DFT results

| Compound | Space group | Theory | Volume [Å³/atom] | experimental value |
|---|---|---|---|---|
| calcium magnesium oxide (CaMgO2) | P21/c | r²SCAN | 12.3 | - |
| manganese disulfide (MnS2) | R-3m | r²SCAN+rVV10 | 18.5 | MnS2 (Pa-3): volume 18.76 Å³/atom (diffraction) |
| SrYGaTe4 | C2/m | r²SCAN | 36.1 | - |
| InBS3 | P61 | r²SCAN+rVV10 | 19.1 | - |
| HfTaN3 | R3c | r²SCAN | 12.0 | - |
| Fe6AlSi | P4/mmm | r²SCAN | 11.7 | - |
| LaNiSb | F-43m | HSEsol | 23.1 | - |
| BaTaAg | P-3m1 | r²SCAN | 33.9 | - |
| SrRu2S5 | P-1 | r²SCAN | 18.0 | - |
| InSiS | P-3m1 | r²SCAN+rVV10 | 24.2 | - |
| Tb9Er9CrFe2Te6 | P-62m | r²SCAN | 26.7 | - |
| WNi3Cu2 | Cm | r²SCAN | 11.6 | - |